Computed values

Calculations on calcium carbide (CaC6) [P6/mmm] with DFT (r2SCAN) yield a ρ(300 K) of 24.4 micro-ohm cm. Experimentally, CaC6 (R-3m) has a resistivity of 46 μΩ cm (in the basal plane, 300 K, dc four-probe).

Calculations on LiGe2Br5 [Imm2] with DD-RSH-CAM with spin-orbit coupling yield a computed energy gap of 3.32 eV.